Simulation summary

Within r2SCANh, Ge (using the r²SCAN-relaxed structure) is found to have a computed smallest direct gap of 0.80 eV. tetragonal CsPb$_{2}$Br$_{5}$ (geometry from r2SCAN plus rVV10 nonlocal correlation) was studied in an optimally tuned hybrid with spin-orbit coupling, where its computed smallest direct gap equals 4.36 eV. cotunnite-type SnCl$_{2}$ (geometry from r2SCAN plus rVV10 nonlocal correlation) was studied in G0W0 from PBE, where its computed smallest direct gap equals 4.76 eV. In the lab, it shows a band gap of 3.9 eV. Within revTPSS, zircon-type TmPO$_{4}$ (remark: 4f levels left out) is found to have a computed smallest direct gap of 6.24 eV. Within DD-r2SCANH with spin-orbit coupling, rock-salt BaO in Fm$\bar{3}$m, No. 225 (using the r²SCAN-relaxed structure) is found to have a computed smallest direct gap of 4.29 eV. In experiments on it, the smallest direct gap is 3.98 eV (NaCl type, single crystal, 2 K, direct gap at X point). Within r2SCAN with spin-orbit coupling, LiBaB$_{9}$O$_{15}$ in R$\bar{3}$c, No. 167 (using the r²SCAN-relaxed structure) is found to have a computed smallest direct gap of 6.23 eV. Within HSE06, corrected for spin-orbit coupling, SnF$_{4}$ in I4/mmm, No. 139 is found to have a computed smallest direct gap of 5.99 eV. Within rVV10, ilmenite NaBiO3 in R-3 is found to have a computed smallest direct gap of 1.03 eV. zinc-blende BSb was studied in HSE06, where its computed smallest direct gap equals 3.58 eV. Within QSGW, stibnite Sb2S3 in Pnma (on the r2SCAN+rVV10 structure) is found to have a computed smallest direct gap of 2.23 eV. In experiments on it, the smallest direct gap is 1.72 eV (single crystal, direct, optical absorption). Within QSGW, wolframite-type InTaO$_{4}$ (using the r²SCAN-relaxed structure) is found to have a computed smallest direct gap of 7.10 eV. Within PBE0, orthorhombic Ba$_{2}$SiO$_{4}$ in Pnma, No. 62 is found to have a computed smallest direct gap of 7.17 eV. B1 PbSe (geometry from r2SCAN plus rVV10 nonlocal correlation) was studied in HSE06, where its computed smallest direct gap equals 0.72 eV. In experiments on it, the smallest direct gap is 0.29 eV (rocksalt, 300 K, direct). Within B3LYP, 1T-ZrS$_{2}$ (geometry from r2SCAN plus rVV10 nonlocal correlation) (remark: it relaxed far from the starting structure) is found to have a computed smallest direct gap of 2.75 eV. Ba2ZnWO6 in Fm-3m (on the r2SCAN structure) was studied in DD-RSH-CAM with spin-orbit coupling, where its computed smallest direct gap equals 5.57 eV. Within HSEsol, LiCrGe$_{2}$O$_{6}$ pyroxene is found to have a computed smallest direct gap of 4.71 eV. Within HSEsol, RbBa$_{2}$P$_{5}$O$_{15}$ in Pc, No. 7 is found to have a computed smallest direct gap of 7.20 eV. Within PBE+D3, CsGeB3O7 in Pna21 is found to have a computed smallest direct gap of 4.68 eV. When CsGeB3O7 (Pna21) is measured, the band gap is 5.76 eV. Within HSE06+D3, RbTiO(PO$_{4}$) in Pna2$_{1}$, No. 33 is found to have a computed smallest direct gap of 4.93 eV. When it is measured, the optical gap is 3.44 eV (along a, polarized transmission). Na1 O6 Sc1 Se2 in Pnma (structure from r2SCAN relaxation) was studied in TASK, where its computed smallest direct gap equals 4.96 eV. Experimentally, it has an optical gap of 5.5 eV (298 K, UV-vis diffuse reflectance). Tl$_{2}$Hg$_{3}$Te$_{4}$ in C2/c, No. 15 was studied in optB88-vdW, where its computed smallest direct gap equals 0.54 eV. In the lab, it shows an optical gap of 0.9 eV (at an unstated temperature). KInS$_{2}$ in C2/c, No. 15 (geometry from r2SCAN plus rVV10 nonlocal correlation) was studied in evGW0, where its computed smallest direct gap equals 4.13 eV. TlHgCl$_{3}$ in Pnma, No. 62 was studied in HSE06, corrected for spin-orbit coupling, where its computed smallest direct gap equals 4.06 eV. In the lab, TlHgCl3 (Pnma) shows a band gap of 2.74 eV (single crystal, 292 K, optical absorption edge). cubic FeS$_{2}$ (using the r²SCAN-relaxed structure) was studied in CAM-B3LYP, where its computed smallest direct gap equals 5.42 eV.